1. trigonal BaInSnH (#156): HSE06 formation enthalpy -0.54 eV atom⁻¹
2. hexagonal Hf6GaSb2 (#189), (10-10)-oriented surface, 6.5 Å film: HSE06 WF 3.96 eV
3. tetragonal Pd12AuSn3 (#123): PBEsol electronic density of states near the Fermi level (within about 0.4 eV) 0.724 states/eV per atom
4. rhombohedral MgCu5 (#155), V_Cu^× center (next to 10 Cu and 2 Mg), 24-atom cell, Mg-rich: PET-OMat-S (machine-learned potential) ΔE_f 1.00 eV
5. hexagonal CsMnBr3 (#194): r²SCAN (remark: not the ground state) cell volume per atom 33.4 Å³ per atom [expt.: volume = 32.76 Å³/atom (diffraction)]
6. Ca2Pt2In (C2/c), (100) surface, 14.5 Å film: HSE06 (remark: doubtful: it includes the strain energy of another functional's geometry) surface energy 1.05 J/m^2
7. tetragonal SrPdZnGe2 (#119): r²SCAN formation enthalpy -0.60 eV atom⁻¹
8. monoclinic InVO4 (C2/m), Ga substituting for In (site 2 of 2), 1 in 4: optB88-vdW calculated widest band gap in the vicinity of the Fermi level 3.016 eV, calculated energy gap between occupied and unoccupied states 3.016 eV